SCAN+rVV10 predicts that rutile IrO₂ has a volume per atom of 10.6 Å³/atom. As measured, IrO2 (P42/mnm) has a volume of 10.68 Å³/atom (diffraction).
DFT (LDA) predicts that Ni₂Ge (P6₃/mmc, No. 194) has a volume per atom of 11.2 Å³/atom.